Mg2Zn3SSe4 in R3m, -1.6% biaxial strain in the (10-10) plane | PET-OMat-S (machine-learned potential) (remark: without LO-TO splitting) | maximum zone-center phonon frequency (no LO-TO splitting): 332 cm-1
NbPtZn in Cmcm | DFT (PBEsol) | heat of formation: -0.40 eV per atom
MgO2Zn in P-4m2, (001) in-plane biaxial strain of -1.5% | MS2 | strain energy: 1.957 meV atom⁻¹ | mean in-plane normal stress in the tension-positive convention: -1.494 GPa
Al2Mg2S3Te2 in P-3m1, (0001) in-plane biaxial strain of -2.4% | MACE-MPA-0+D3(BJ) (machine-learned potential) (remark: without LO-TO splitting) | maximum zone-center phonon frequency (no LO-TO splitting): 564 cm-1
3R-niobium diselenide, (0001) in-plane biaxial strain of +0.5% | rVV10 (remark: without LO-TO splitting) | maximum zone-center phonon frequency (no LO-TO splitting): 264 cm-1
Ti4RuCu3 in P4mm | r²SCAN-L | average volume per atom: 14.5 Å3/atom
Ga2N4SnZn in I-4 | DFT (PBEsol) (remark: doubtful) | low-frequency dielectric constant: 12.3
ZrPdIn5 in P4/mmm | DFT (PBEsol) | average volume per atom: 21.6 Å3/atom
zirconium disulfide in C2/m | DFT (PBEsol) (remark: without LO-TO splitting) | maximum zone-center phonon frequency (no LO-TO splitting): 394 cm-1 [experiment: ZrS2 (1T trigonal (phase I), P-3m1): highest zone-centre phonon = 332.7 cm⁻¹ (powder, Raman scattering)]
Sc6Co3InGa2 in Cmmm | r2SCAN meta-GGA | net magnetization: 0.23 μB per atom
HfV10Zr in C2/m, (001) in-plane biaxial strain of -1.6% | MACE-MPA-0 (machine-learned potential) | lowest ω_opt(Γ) (< 0 if imaginary): 75.49 cm-1
Al3RhSn2Ti3 in P-62m | HSE06 hybrid DFT | mean density of states in a window of roughly ±0.2 eV centred on EF: 0.827 states/eV per atom
NbS2Se4Sn2 in P3m1 | rVV10 (remark: without LO-TO splitting) | maximum zone-center phonon frequency (no LO-TO splitting): 320 cm-1
Mn2V in I4/mmm | MACE-MPA-0 (machine-learned potential) | average volume per atom: 11.9 Å3/atom
AlCoSi in F-43m | r²SCAN+rVV10 | average volume per atom: 13.5 Å3/atom
As2SSc3 in P-3m1 | DFT (PBEsol) | elastic modulus C33: 158.9 GPa | elastic modulus C44: 81.26 GPa | free-carrier plasma energy averaged over all directions: 4.210 eV | Drude ħω_p (ab-plane component): 4.354 eV | free-carrier plasma energy in the c direction: 3.906 eV | mean ρ0 × λ over crystal directions: 18.71 10⁻¹⁶ Ω m²
Co3Fe2Ge in P-3m1, -3% axial strain along [0001] at fixed cross-section | DFT-LDA | theoretical bandgap: 0.00 eV
Hf2S3Se3Sn in P3m1 | optB88-vdW (remark: doubtful: it includes the strain energy of another functional's geometry) | heat of formation: -1.16 eV per atom
Ag3VS2Te2 in Cmm2 | r2SCAN meta-GGA | average volume per atom: 29.4 Å3/atom
Sc2InAlN4 in R-3m | DFT-LDA | heat of formation: -1.48 eV per atom
LaY2NC2 in P-3m1 | r²SCAN-L | mean density of states in a window of roughly ±0.2 eV centred on EF: 1.067 states/eV per atom
Ba4Cl3I2Sb in Cm | DFT-LDA | theoretical bandgap: 1.17 eV
Br4CsIn3 in Cmmm | r²SCAN+SOC (remark: doubtful) | electron effective mass m*: 0.38 m_e
Al3N6Sc2Y in P3m1 | r2SCAN meta-GGA | theoretical bandgap: 0.65 eV